First-principles data

- RbSc3Th2Se6 (P-3m1): r2SCAN meta-GGA volume per atom 24 Å3/atom
- AcWN3 (R3m, rhombohedral): r2SCAN meta-GGA net magnetic moment μ 0.0 Bohr magnetons per atom
- K2TiS3 (C2/c, monoclinic): r2SCAN+rVV10 density ρ 2.37 g/cm^3, energy relative to competing phases -36 meV/atom, cohesion energy 4.27 eV per atom
- Ir2BiSb5 (C2/m, monoclinic): r2SCAN+rVV10 bulk modulus K 108 GPa
- Ga8BiAs7 (F-43m), interstitial H: the study of a defect (r2SCAN, against HSE06's band edges) formation energy of the defect with the Fermi level at mid-gap, under growth conditions that favour it 1.94 eV
- Ta2CuAl3 (P63/mmc): r2SCAN meta-GGA volume per atom 15 Å3/atom
- Na2Zn3Sn2S8 (P-4, tetragonal): r2SCAN meta-GGA shear modulus of elasticity 12 GPa, Young modulus 32 GPa
- Mg3TeO6 (Ia-3, cubic): r2SCAN meta-GGA net magnetic moment μ 0.0 Bohr magnetons per atom
- Zr (Cmcm, orthorhombic): r2SCAN meta-GGA formation energy 0.0 eV per atom
- SiSe2 (P-3m1, trigonal): optB86b-vdW density ρ 4.74 g/cm^3, energy relative to competing phases 63 meV/atom; vs experiment: SiSe2 (Ibam): density = 3.65 g/cm³
- Na12B3N7 (P1, triclinic): r2SCAN meta-GGA density ρ 2.11 g/cm^3, energy relative to competing phases 90 meV/atom, cohesion energy 3.40 eV per atom
- 2H β-GaSe, (0001) slab: HSE06, as a correction to r2SCAN+rVV10 ionization energy I from DFT-HSE06 5.35 eV, E_vac − E_CBM (HSE06, most stable face) 3.59 eV; vs experiment: GaSe (P-6m2): ionisation energy = 5.4 eV (ultraviolet photoemission in ultrahigh vacuum); GaSe (phase not stated): electron affinity = 3.35 eV
- Zr2Fe2GeSi (Pmma, orthorhombic): r2SCAN meta-GGA net magnetic moment μ 0.8 Bohr magnetons per atom
- KZr4Cu2Si4P2Se2F (P-4m2, tetragonal): r2SCAN+rVV10 formation energy -1.2 eV per atom
- Sr3Ge2As4 (C2/c, monoclinic): r2SCAN meta-GGA volume per atom 28 Å3/atom; vs experiment: Sr3Ge2As4 (P21/c): volume = 27.21 Å³/atom (diffraction)
- Ba2Ac3AsS4 (I4/mmm, tetragonal), (001) slab: r2SCAN meta-GGA surface energy 0.4 J/m²